DFT results

ZrCu2Cd [Fm-3m] | LDA | N(E) within ~0.2 eV of E_F 0.355 states/eV per atom | Fermi velocity averaged over the Fermi surface 5.424 10⁵ m/s
Ag3In [P-6m2, hexagonal] | GGA-PBEsol | atomic volume 18.3 Å3/atom [observed: Ag3In (Pm-3m): volume = 17.79 Å³/atom (diffraction)]
CrFeCo2N4 [Cm, monoclinic], ε_biax = -1.5% in the (001) plane | LDA | N(E) within ~0.2 eV of E_F 0.722 states/eV per atom
InGa2As2Sb [P3m1] | r²SCAN | atomic volume 26.8 Å3/atom
Ge3Sc2Se3Te3 [C2/m, monoclinic] | GGA-PBE (remark: doubtful: the gap is so narrow that the bands may be inverted) | m_h* (harmonic average over directions) 0.345 m_0
Ag4I3Cl [Pm-3m] | PBE+D3 | electron effective mass m* 0.30 m_0
DyFe8NiSi2 [I41/amd, tetragonal] | GGA-PBE | ΔH_f -0.26 eV per atom
CrPd3Co2O6 [C2/m, monoclinic], ε_biax = -1.5% in the (001) plane | GGA-PBEsol | maximum first-shell Cr–neighbour separation r_max 1.927 Å | lattice strain Δd/d_0 of the (001) planes 0.877 %